DFT results

formula  space group  functional  result  experimental value
Co4N  Pm-3m  r2SCAN  largest atomic moment 2.15 μB; magnetisation 1.58 T; size of the spin polarisation at Fermi level 78 %; lead of parallel spins over the best other order 120 meV per magnetic atom  Co4N (Pm-3m): ordered moment = 1.43 μB (film, for Co, 300 K, XMCD)
Ti2In2O7 (211) surface  Fd-3m  r2SCAN  ionization energy 6.57 eV  -